DFT results

Formula & Space group & Case & Functional & Remark & Result & experiment \\
\hline
La3Nb2N6 & I4/mmm, no. 139 & He_i center & DFT-LDA & - & binding energy of one added He atom -0.64 eV; volume that one added He atom takes up 2.8 Å³; change of the cell's net moment with one He atom added 0.00 μB & - \\
Li2CaMgF6 & I41/acd & - & r2SCAN meta-GGA & - & formation energy -3.66 eV/atom & - \\
Li5AlSe4 & P21/m & - & r2SCAN meta-GGA & - & net magnetic moment 0.00 μB/atom & - \\
Rh2GeBi & P2_1/c, no. 14 & - & r2SCAN meta-GGA & - & formation energy -0.40 eV/atom & - \\
Y3O4I & Cmcm, no. 63 & - & r2SCAN meta-GGA & - & formation energy -3.53 eV/atom & - \\
Sr3GaN3 & P6_3/m, no. 176 & - & HSE06 hybrid DFT & - & calculated band gap 1.43 eV & - \\
Ba2Pd2In & C2/c & (20-1) surface & r2SCAN meta-GGA & - & surface energy 0.60 J/m2 & - \\
orthorhombic germanium monosulfide & - & - & r²SCAN+rVV10 & - & density 4.12 g/cm³; energy above competing phases 20 meV/atom; cohesive energy 3.85 eV/atom & density 4.2 g/cm³ (orthorhombic, B16 type), cohesive energy 715 kJ/mol (heats of formation) \\
LiYZrTe4 & P3m1, no. 156 & - & r²SCAN+D4 & - & density 5.59 g/cm³; states at Fermi level 0.30 per eV per atom & - \\
AgZn (B2) at Zn richness 0.32 & - & - & PBE surface energies in the Wulff construction & - & share of the leading facets 63.7 % & - \\
YBi3(AsO4)4 & P-4m2, no. 115 & - & r2SCAN meta-GGA & - & hole self-trapping energy 0.12 eV; depth of the self-trapped hole's level 0.90 eV & - \\
CuGaCl4 & P222, no. 16 & - & r2SCAN meta-GGA & - & formation energy -1.10 eV/atom & - \\
Rb3MgH5 & Immm, no. 71 & - & r2SCAN meta-GGA & - & formation energy -0.29 eV/atom & - \\
YNi4Cd & F-43m, no. 216 & - & r2SCAN meta-GGA & the magnetic order is undecided & largest atomic moment 0.21 μB; magnetisation 0.09 T; size of the spin polarisation at Fermi level 32 %; lead of parallel spins over the best other order 2 meV per magnetic atom & - \\
Rb2SF6 & Fm-3m, no. 225 & - & r²SCAN+rVV10 & - & volume 16.5 Å³/atom & - \\
Pd2Pb2Ge & Cmc2_1, no. 36 & - & r²SCAN+rVV10 & - & lowest optical vibration at Γ 35 cm⁻¹; highest vibration at Γ, without the longitudinal shift 219 cm⁻¹ & - \\
Gd3Sc3IrPd2 & P-62m, no. 189 & H_i center & r2SCAN meta-GGA & - & binding energy of one added H atom 0.61 eV; volume that one added H atom takes up 1.2 Å³; change of the cell's net moment with one H atom added -0.54 μB & - \\
beta-zirconium nitride chloride & - & - & HSE06 hybrid DFT & - & calculated least direct gap 3.17 eV & smallest direct gap 3.4 eV (at an unstated temperature, by optical absorption) \\
AgCuO2 & P6_3/mmc, no. 194 & - & r2SCAN meta-GGA & - & net magnetic moment 0.00 μB/atom & - \\
LiMg5TaO8 & Immm & ion: Mn4+ & r²SCAN+U, scaled to measurement & - & energy of Mn⁴⁺'s ²E line from r2SCAN+U 1.86 eV & - \\
BiZr2F11 & Pba2 & - & BEEF-vdW & - & formation energy -3.44 eV/atom & - \\
Ni3RhGa3Ge (3-1-21) & R3, no. 146 & - & r2SCAN meta-GGA & on the NiRhGa2 side of (3−1−21), nearest to Ni and Rh & energy of CH4's fragments side by side in r2SCAN 0.37 eV & - \\
As center in Ga34In2N36 & - & - & HSE06 multiphonon capture (equal parabolas, linear coupling) plus radiative capture & - & log10 of the hole capture coefficient -6.44 cm³/s & - \\
NaGe2N3 & Cc, no. 9 & - & r2SCAN meta-GGA & - & calculated band gap 1.95 eV & - \\